Cs2NaYbF6 (Fm-3m): theory against experiment

Lattice constant a: experiment: 9.016 Å (powder X-ray diffraction) | calculated: HSE06 hybrid DFT 9.035 Å